DFT results

With PET-MAD-S 1.6 (machine-learned potential), we obtain for vacancy-ordered double perovskite Cs2PtCl6 a volume of 31 Å³ per atom. In experiments on Cs2PtCl6 (Fm-3m), the volume is 29.35 Å³/atom (diffraction).